Computed values

We ran DFT-PBE on tetragonal sodium tetrathioantimonate and found that its mean electronic dielectric constant ε_∞ is 4.628 and its n_avg (long-wavelength limit, mean over directions) is 2.151.

When GaAlN2 (space group Pmn21) is calculated with DFT-PBEsol, the mean electronic dielectric constant ε_∞ is 5.129 and the n_avg (long-wavelength limit, mean over directions) is 2.265. Experiment gives Al0.5Ga0.5N (alloy, P63mc) an electronic permittivity of 4.4 (film, in the basal plane, infrared ellipsometry).

We ran DFT-PBEsol on trigonal ordered CuIn0.5Al0.5O2 (space group P-3m1, No. 164) (remark: doubtful) and found that its mean electronic dielectric constant ε_∞ is 5.554 and its n_avg (long-wavelength limit, mean over directions) is 2.357.

We ran DFT-PBE on beta-carborundum and found that its mean electronic dielectric constant ε_∞ is 7.003, its n_avg (long-wavelength limit, mean over directions) is 2.646 and its birefringence Δn (n_e − n_o) is 0.000. In the lab, it shows an electronic permittivity of 6.52 and a refractive index of 2.6 (zincblende). In the lab, SiC (moissanite, P63mc) shows a size of the birefringence of 0.043 (synthetic).

We ran DFT-r2SCAN on LiF (space group Fm-3m) and found that its mean electronic dielectric constant ε_∞ is 1.992, its n_avg (long-wavelength limit, mean over directions) is 1.411 and its birefringence Δn (n_e − n_o) is 0.000. In experiments on it, the electronic permittivity is 1.96 and the refractive index is 1.3943 (single crystal, at 589 nm).

When rhombohedral zinc silicon nitride (ZnSiN2) (space group R3m, No. 160) is calculated with DFT-PBE (remark: doubtful), the mean electronic dielectric constant ε_∞ is 6.271.

We ran DFT-PBEsol on tetragonal ordered Na2Se0.5S0.5 (space group P4/mmm, No. 123) and found that its mean electronic dielectric constant ε_∞ is 3.764, its n_avg (long-wavelength limit, mean over directions) is 1.940 and its birefringence Δn (n_e − n_o) is 0.000.

We ran DFT-PBE on tetragonal ordered AlSb0.5As0.5 (space group P-4m2, No. 115) (remark: doubtful: the k-mesh, or the interpolation on it, may be too coarse) and found that its mean electronic dielectric constant ε_∞ is 11.47.

We ran DFT-PBE on monoclinic N4 Si2 Zr1 (space group Pm, No. 6) and found that its mean electronic dielectric constant ε_∞ is 5.762 and its n_avg (long-wavelength limit, mean over directions) is 2.400.

When monoclinic Cd2 O8 Sn3 (space group C2/m, No. 12) is calculated with DFT-PBE (remark: doubtful), the mean electronic dielectric constant ε_∞ is 4.475 and the n_avg (long-wavelength limit, mean over directions) is 2.115.

When tetragonal caesium bifluoride is calculated with DFT (LDA), the mean electronic dielectric constant ε_∞ is 2.176, the n_avg (long-wavelength limit, mean over directions) is 1.475 and the birefringence Δn (n_e − n_o) is 0.002.

We ran DFT-PBE on Pb2TiSnO6 (space group Amm2) and found that its mean electronic dielectric constant ε_∞ is 6.256.

When cubic B3 Ca4 Li1 N6 (space group Im-3m, No. 229) is calculated with DFT-r2SCAN, the mean electronic dielectric constant ε_∞ is 4.095, the n_avg (long-wavelength limit, mean over directions) is 2.023 and the birefringence Δn (n_e − n_o) is 0.000.

When α-LiGaO2 (space group R-3m) is calculated with DFT-PBEsol, the mean electronic dielectric constant ε_∞ is 3.734, the n_avg (long-wavelength limit, mean over directions) is 1.932 and the birefringence Δn (n_e − n_o) is -0.157. When LiGaO2 (Pna21) is measured, the electronic permittivity is 3.05 (along a) and the refractive index is 1.7835 (single crystal, at 470 nm, middle principal value).

When trigonal O9 Sr3 Ti2 Zr1 (space group P-3m1, No. 164) is calculated with DFT-PBEsol, the mean electronic dielectric constant ε_∞ is 5.645, the n_avg (long-wavelength limit, mean over directions) is 2.376 and the birefringence Δn (n_e − n_o) is -0.004.

We ran PBE+D3(BJ) on AsI3 (space group R-3) and found that its mean electronic dielectric constant ε_∞ is 8.670 and its n_avg (long-wavelength limit, mean over directions) is 2.944. Experiment gives it an electronic permittivity of 4.8 (in the basal plane) and a refractive index of 2.23 (hexagonal, at 589 nm, along c, approximate).

We ran DFT-PBEsol on LuScTi2O7 (space group C2) and found that its mean electronic dielectric constant ε_∞ is 4.513 and its n_avg (long-wavelength limit, mean over directions) is 2.124.

We ran r²SCAN+D3(BJ)-ATM on KO3Cl phase II (space group R3m, No. 160) and found that its mean electronic dielectric constant ε_∞ is 2.413, its n_avg (long-wavelength limit, mean over directions) is 1.554 and its birefringence Δn (n_e − n_o) is -0.120. When KO3Cl (P21/m) is measured, the size of the birefringence is 0.115 (at 589 nm). When KO3Cl (monoclinic, P21/m) is measured, the refractive index is 1.409 (at 589 nm, lower of two listed indices).

When cubic trigermanium tetranitride (Ge3N4) (space group I-43d, No. 220) is calculated with DFT-PBE, the mean electronic dielectric constant ε_∞ is 5.880, the n_avg (long-wavelength limit, mean over directions) is 2.425 and the birefringence Δn (n_e − n_o) is 0.000. Experiment gives Ge3N4 (Fd-3m) a refractive index of 2.4 (Brillouin scattering combined with laser ultrasonics).

We ran DFT (LDA) on NaLi2Sb (space group P63mc) (remark: doubtful) and found that its mean electronic dielectric constant ε_∞ is 8.027 and its n_avg (long-wavelength limit, mean over directions) is 2.833.

We ran DFT-PBEsol on Sc4InN5 (space group Immm) (remark: doubtful) and found that its mean electronic dielectric constant ε_∞ is 10.46 and its n_avg (long-wavelength limit, mean over directions) is 3.234.

We ran DFT-PBEsol on monoclinic Al3 B3 Ga2 N8 (space group Pm, No. 6) and found that its mean electronic dielectric constant ε_∞ is 5.167 and its n_avg (long-wavelength limit, mean over directions) is 2.273.

We ran PBE+D3(BJ) on rhombohedral ordered InSe0.25S0.75 (space group R3m, No. 160) (remark: doubtful) and found that its mean electronic dielectric constant ε_∞ is 7.689 and its n_avg (long-wavelength limit, mean over directions) is 2.773.

We ran DFT-PBE on rhombohedral C2 Li1 Mg1 Na1 O6 (space group R3, No. 146) and found that its mean electronic dielectric constant ε_∞ is 2.477, its n_avg (long-wavelength limit, mean over directions) is 1.574 and its birefringence Δn (n_e − n_o) is -0.166.